Simulation summary

| compound | space group | case | method | remark | result | measured |
|---|---|---|---|---|---|---|
| Mg₂ZnO₃ | I4/mmm | - | PBEsol on HSE06 bands + spin-orbit coupling | - | isotropic average of the electron mobility at room temperature 271.6 cm2/V·s; μ_e in the basal plane at room temperature 277.2 cm2/V·s; μ_n (∥ c, T = 300 K) 260.3 cm2/V·s; μ_n (∥ stress, 300 K) 260.3 cm2/V·s; average electron mobility perpendicular to the stress at room temperature 277.2 cm2/V·s | - |
| K4ZnP2 | R-3m | - | PBEsol on HSE06 bands + spin-orbit coupling | - | isotropic average of the electron mobility at room temperature 92.95 cm2/V·s; μ_e in the basal plane at room temperature 90.11 cm2/V·s; μ_n (∥ c, T = 300 K) 98.61 cm2/V·s | - |
| rutile SnO₂ | P4₂/mnm | -2% uniaxial strain along [001] | PBEsol on HSE06 bands + spin-orbit coupling | - | isotropic average of the electron mobility at room temperature 344.7 cm2/V·s; μ_n (∥ stress, 300 K) 443.0 cm2/V·s; average electron mobility perpendicular to the stress at room temperature 295.6 cm2/V·s | unstrained SnO2 (P42/mnm): electron mobility 260 cm²/(V s) (approximate) |
| Ge₂Si | P3̄m1 | - | PBEsol on HSE06 bands + spin-orbit coupling | doubtful | isotropic average of the electron mobility at room temperature 903.2 cm2/V·s; μ_e in the basal plane at room temperature 941.8 cm2/V·s; directionally averaged electron mobility in the plane of the applied strain at room temperature 941.8 cm2/V·s | - |
| NiAs-type MgS | P63/mmc | - | PBEsol on HSE06 bands + spin-orbit coupling | - | isotropic average of the electron mobility at room temperature 106.5 cm2/V·s; μ_e in the basal plane at room temperature 93.05 cm2/V·s; μ_n (∥ c, T = 300 K) 133.3 cm2/V·s | - |
| ScGaAlN3 | I4mm | at 4 GPa | PBEsol on HSE06 bands + spin-orbit coupling | - | isotropic average of the electron mobility at room temperature 254.5 cm2/V·s; μ_e in the basal plane at room temperature 380.8 cm2/V·s; μ_n (∥ c, T = 300 K) 1.743 cm2/V·s; isotropically averaged hole mobility (T = 300 K) 186.6 cm2/V·s; μ_h (⊥ c, 300 K) 233.7 cm2/V·s; hole mobility along the c axis at room temperature 92.22 cm2/V·s | - |
| wurtzite InP | P63mc | - | PBEsol on HSE06 bands + spin-orbit coupling | - | isotropic average of the electron mobility at room temperature 3427 cm2/V·s; μ_e in the basal plane at room temperature 3213 cm2/V·s; μ_n (∥ c, T = 300 K) 3855 cm2/V·s; μ_n (∥ stress, 300 K) 3213 cm2/V·s; average electron mobility perpendicular to the stress at room temperature 3534 cm2/V·s; isotropically averaged hole mobility (T = 300 K) 135.3 cm2/V·s | InP (F-43m): electron mobility 4600 cm²/(V s) (295 K); InP (cubic, F-43m): electron mobility 4600 cm²/(V s) (300 K); InP (phase not stated): hole mobility 150 cm²/(V s) (high-purity, undoped); InP (sphalerite, F-43m): electron mobility 4600 cm²/(V s) (298 K) |
| MoN₂ | P6̄m2 | - | PBEsol on HSE06 bands + spin-orbit coupling | - | isotropic average of the electron mobility at room temperature 851.5 cm2/V·s; μ_e in the basal plane at room temperature 995.4 cm2/V·s; μ_n (∥ c, T = 300 K) 563.8 cm2/V·s; isotropically averaged hole mobility (T = 300 K) 3052 cm2/V·s; μ_h (⊥ c, 300 K) 1990 cm2/V·s; hole mobility along the c axis at room temperature 5176 cm2/V·s | - |
| CaMgTe₂ | R3̄m | - | PBEsol on HSE06 bands + spin-orbit coupling | - | isotropic average of the electron mobility at room temperature 110.3 cm2/V·s; μ_e in the basal plane at room temperature 104.0 cm2/V·s; μ_n (∥ c, T = 300 K) 122.9 cm2/V·s; directionally averaged electron mobility in the plane of the applied strain at room temperature 104.0 cm2/V·s; cross-plane electron mobility (normal to the strained plane, 300 K) 122.9 cm2/V·s; isotropically averaged hole mobility (T = 300 K) 52.30 cm2/V·s | - |
| InAlN₂ | I4̄2d | - | PBEsol on HSE06 bands + spin-orbit coupling | - | isotropic average of the electron mobility at room temperature 702.4 cm2/V·s; μ_e in the basal plane at room temperature 734.9 cm2/V·s; μ_n (∥ c, T = 300 K) 637.3 cm2/V·s; μ_n (∥ stress, 300 K) 637.3 cm2/V·s; average electron mobility perpendicular to the stress at room temperature 734.9 cm2/V·s; isotropically averaged hole mobility (T = 300 K) 39.48 cm2/V·s | - |
| Y₂S₂Se | Immm | +4.5% shear strain between [010] and [100] | PBEsol on HSE06 bands + spin-orbit coupling | - | isotropic average of the electron mobility at room temperature 54.11 cm2/V·s; isotropically averaged hole mobility (T = 300 K) 41.30 cm2/V·s | - |
| YAlO₃ | P3m1 | -3% biaxial strain in the (0001) plane | PBEsol on HSE06 bands + spin-orbit coupling | - | isotropic average of the electron mobility at room temperature 90.56 cm2/V·s; directionally averaged electron mobility in the plane of the applied strain at room temperature 107.9 cm2/V·s; cross-plane electron mobility (normal to the strained plane, 300 K) 55.89 cm2/V·s | - |
| Sc3InN4 | I4/mmm | - | PBEsol on HSE06 bands + spin-orbit coupling | - | isotropic average of the electron mobility at room temperature 399.5 cm2/V·s; μ_e in the basal plane at room temperature 560.2 cm2/V·s; μ_n (∥ c, T = 300 K) 78.00 cm2/V·s; μ_n (∥ stress, 300 K) 78.00 cm2/V·s; average electron mobility perpendicular to the stress at room temperature 560.2 cm2/V·s; isotropically averaged hole mobility (T = 300 K) 151.9 cm2/V·s | - |
| 2H-SiC | P6₃mc | -1.5% uniaxial strain along [0001] | PBEsol on HSE06 bands + spin-orbit coupling | - | isotropic average of the electron mobility at room temperature 1624 cm2/V·s; μ_n (∥ stress, 300 K) 2073 cm2/V·s; average electron mobility perpendicular to the stress at room temperature 1399 cm2/V·s; isotropically averaged hole mobility (T = 300 K) 202.2 cm2/V·s; longitudinal hole mobility μ_h (along the stress, T = 300 K) 343.3 cm2/V·s; 300 K mobility of holes averaged over directions perpendicular to the stress 131.7 cm2/V·s | unstrained SiC (4H, P63mc): electron mobility 980 cm²/(V s) (298 K); unstrained SiC (phase not stated): hole mobility 40 cm²/(V s) (single crystal, 300 K) |
| CaMg2As2 | P-3m1 | - | PBEsol on HSE06 bands + spin-orbit coupling | - | isotropic average of the electron mobility at room temperature 79.94 cm2/V·s; μ_e in the basal plane at room temperature 108.8 cm2/V·s; μ_n (∥ c, T = 300 K) 22.17 cm2/V·s; isotropically averaged hole mobility (T = 300 K) 112.8 cm2/V·s; μ_h (⊥ c, 300 K) 71.57 cm2/V·s; hole mobility along the c axis at room temperature 195.3 cm2/V·s | - |
| Sr2PdSe | R-3m | - | PBEsol on HSE06 bands + spin-orbit coupling | - | isotropic average of the electron mobility at room temperature 267.0 cm2/V·s; μ_e in the basal plane at room temperature 316.5 cm2/V·s; μ_n (∥ c, T = 300 K) 167.8 cm2/V·s | - |